First-principles data

* ordered SrZrTe0.5Se2.5 in Amm2, No. 38: DFT-PBEsol computed band-gap energy 0.00 eV
* ZrSi4C5 in R3m, No. 160: DFT-PBE effective mass of electrons 0.34 m0
* Hf2ZrSnO8 in P1, No. 1: DFT-PBEsol lattice parameter a 5.105 Å, cell length b 5.125 Å, c 5.364 Å, ρ_calc 8.300 g cm⁻³, mean nearest-neighbor separation 2.041 Å, d_min(Zr–first shell) 2.041 Å
* MgGeN2 in R-3m, No. 166: PBE+D2 computed smallest valence-to-conduction band gap at the same k-point 2.685 eV [experiment: MgGeN2 (Pna21): band gap 4.28 eV (film, optical transmittance)]
* Mn4AuZn3 in P4/mmm, -0.5% uniaxial strain along [100]: MACE-MPA-0 (machine-learned potential) E_strained − E_unstrained -0.006 meV/atom, applied uniaxial stress (σ > 0 for tension) 0.031 GPa
* MoS2, sheet, +0.8% uniaxial strain in its plane, at right angles to a shortest lattice vector: HSE06@PBE CBM depth below vacuum 3.75 eV
* Ge5Si9 in Cm, No. 8: PET-MAD-S 1.6 (machine-learned potential) average volume per atom 21.0 Å³ per atom
* Ir3Te5Se in Cm, No. 8, biaxially strained by -0.8% in the (010) plane: DFT-PBE D(E) averaged from about 0.2 eV below to about 0.2 eV above EF 0.197 states/eV per atom, E_strained − E_unstrained 1.749 meV/atom, average in-plane normal stress (+ tensile, − compressive) -1.475 GPa
* RuCoNiSi6 in P3m1, No. 156, under +2.25% shear between [11-20] and [0001]: DFT-r2SCAN computed band-gap energy 0.00 eV
* In3PSb2 in I-4m2, No. 119: DFT-r2SCAN (remark: doubtful: it includes the strain energy of another functional's geometry) E_form -0.24 eV/atom
* W2VSi6 in C2/m, No. 12: DFT-PBEsol E_form -0.43 eV/atom
* Nd2PdO4 in I4/mmm, No. 139: AM05+U maximum atom-resolved spin moment 2.878 μB